We ran HSE06 on Pb2CdBeSe4 (P3m1) and found that its m_e* is 0.68 m_e.
When open-framework Si (Si24) (uniaxial strain ε = +1.6% along [001]) is calculated with r²SCAN, the m_e* is 0.29 m_e. In the lab, unstrained Si (phase not stated) shows an electron mass of 0.19 m_e (light electrons (smaller of two masses)).
When C₇H₈N₄S (P2₁, #4) is calculated with rVV10, the m_e* is 6.14 m_e.
When Li2Tl2SiS6 (Cc) is calculated with PBEsol, the m_e* is 0.31 m_e.
When Li₃AcAs₂ (P-3m1, #164) is calculated with MS0, the m_e* is 0.31 m_e.
We ran PBEsol on Ta₃N₅ (Cmcm, #63) ([001] axis strained by +3%, remaining dimensions unchanged) and found that its m_e* is 0.38 m_e.
When InGa2AlSb4 (I-4) is calculated with SCAN, the m_e* is 0.02 m_e.
When In₂Ga₅PAs₆ (R3m, #160) is calculated with AK13, the m_e* is 0.08 m_e.
When wurtzite ZnTe (-0.8% equibiaxial strain in (10-10)) is calculated with r²SCAN, the m_e* is 0.12 m_e. Experimentally, unstrained ZnTe (F-43m) has an electron mass of 0.13 m_e.
We ran r2SCAN+rVV10+SOC on GeCl₃F₃Si (C2/m, #12) and found that its m_e* is 0.82 m_e.
When SnO₂ (Fd-3m, #227) (shear strain of +3% between the [110] and [001] directions) is calculated with r²SCAN, the m_e* is 0.34 m_e. In the lab, unstrained SnO2 (P42/mnm) shows an electron mass of 0.3 m_e (density-of-states).
When Li₂GeF₆ (R3, #146) is calculated with TASK, the m_e* is 1.44 m_e.